Simulation summary

Calculations on indium trichloride (InCl3) in No. 148 (at 3 GPa) with DFT (LDA) yield an average volume per atom of 22 Å3/atom.
Calculations on GeSH2 in No. 8 with rev-vdW-DF2 yield an average volume per atom of 20 Å3/atom.
Calculations on AgTeF6 in No. 225 with MS-B86bl yield an average volume per atom of 21 Å3/atom.
With PET-MAD-S 1.6+D3(BJ) (machine-learned potential), we obtain for bismuth selenide chloride (BiSeCl) in No. 186 an average volume per atom of 30 Å3/atom.
With optPBE-vdW, we obtain for In4AlN5 in R3m (-4.5% uniaxial strain along [1-100]) an average volume per atom of 15 Å3/atom.
With BEEF-vdW, we obtain for GaBiS2 in P2/c an average volume per atom of 24 Å3/atom.
Calculations on BiHgOS in No. 5 with DFT (r2SCAN) yield an average volume per atom of 22 Å3/atom.
Calculations on NiPdO2 in No. 166 with DFT (LDA) yield an average volume per atom of 10 Å3/atom.
Calculations on AlCuSrSi2 in No. 119 with DFT (r2SCAN) yield an average volume per atom of 18 Å3/atom.
With EAM (force field), we obtain for Ni2AlCo2 in No. 12 an average volume per atom of 12 Å3/atom.
With AM05, we obtain for LaCoAl5 in P4/mmm (at 1.5 GPa) an average volume per atom of 18 Å3/atom.
Calculations on cadmium orthosilicate (Cd2SiO4) in No. 139 with WC yield an average volume per atom of 11 Å3/atom.
With DFT (PBEsol), we obtain for AlNi2Nb in No. 123 an average volume per atom of 13 Å3/atom.
With PET-OMAD-S (machine-learned potential), we obtain for HgTiHf in No. 129 an average volume per atom of 19 Å3/atom.
With optB88-vdW, we obtain for Ta2NbSi2 in P4/mbm an average volume per atom of 16 Å3/atom.
Calculations on HgS in C2 with rVV10 yield an average volume per atom of 25 Å3/atom. In experiments on HgS (F-43m), the volume is 25.05 Å³/atom (diffraction).